First-principles data

crystal; symmetry; system; method; remark; result; measured
hexagonal InGaO3; -; -; DFT (PBE); -; calculated smallest direct gap 1.820 eV; InGaO3 (β-Ga2O3 type, C2/m): band gap = 3.3 eV (approximate)
beta-GaSe; P63/mmc, no. 194; -; PBE+D3(BJ); -; bulk modulus B0 31 GPa; GaSe (P-6m2): bulk modulus = 28.6 GPa (the Reuss average, which is a lower bound, from measured elastic constants)
La2GeI2; R-3m, no. 166; -; r2SCAN+rVV10; doubtful; hole effective mass (harmonic mean over directions) 0.856 m_0; -
RuPd4AlI2; -; isolated sheet, +1% biaxial strain in its plane; CHGNet 0.3.0 (machine-learned potential); -; "strain energy per atom 1.001 meV per atom; average in-plane stress (tensile positive) 0.787 N/m"; -
Al4HfTiO10; Amm2, no. 38; +2.4% biaxial strain in the (001) plane; MACE-MPA-0+D3(BJ) (machine-learned potential); -; cell volume per atom 11.0 Å^3/atom; -
TiNb2N3; Immm, no. 71; +1% uniaxial strain along [001]; MACE-MPA-0 (machine-learned potential); -; "strain energy per atom 0.580 meV per atom; uniaxial stress (tension positive) 1.771 GPa"; -
Cu3Se2; Cmm2, no. 35; -; DFT (PBE); doubtful: it relaxed to a cell whose proportions differ from the given one's by over 8%; cell volume per atom 17.9 Å^3/atom; Cu3Se2 (P-421m): volume = 17.54 Å³/atom (diffraction)
Pb3HfTi2O9; P4/mmm, no. 123; -; SevenNet-l3i5 (machine-learned potential); -; cell volume per atom 13.2 Å^3/atom; -
ordered MoSe0.5Te1.5; Imm2, no. 44; -; rev-vdW-DF2; -; "cell parameter a 3.474 Å; unit-cell parameter b 27.88 Å; length of lattice vector c 6.006 Å; ρ 7.464 g cm⁻³; ⟨dNN⟩ 2.669 Å"; -
YSc4N5; R-3m; -0.5% uniaxial strain along [0001]; DFT (PBEsol); -; cell volume per atom 11.8 Å^3/atom; -
Ba3ZrSn2O9; P-3m1, no. 164; -; DFT (PBEsol); -; formation energy per atom -2.68 eV per atom; -
ScTiN2; P4/mmm; -; PET-OMat-S (machine-learned potential); -; "Hill-averaged shear modulus GH 160.6 GPa; VRH-averaged elastic modulus E 389.6 GPa; C11 430.3 GPa; C12 133.0 GPa; C13 113.2 GPa; C33 457.2 GPa"; -
SrNi2As2; P4/nmm, no. 129; -; BLYP; -; DOS within ~0.2 eV of EF 0.641 states/eV per atom; -
SbBP2; P-4m2, no. 115; -; DFT (PBE); -; cell volume per atom 18.3 Å^3/atom; -
PdNi3GeSi3; Pm; -; DFT (PBEsol); -; cell volume per atom 12.9 Å^3/atom; -
LaYTi2O6; P4/mmm, no. 123; at 9 GPa; DFT-LDA; -; DOS within ~0.2 eV of EF 0.344 states/eV per atom; -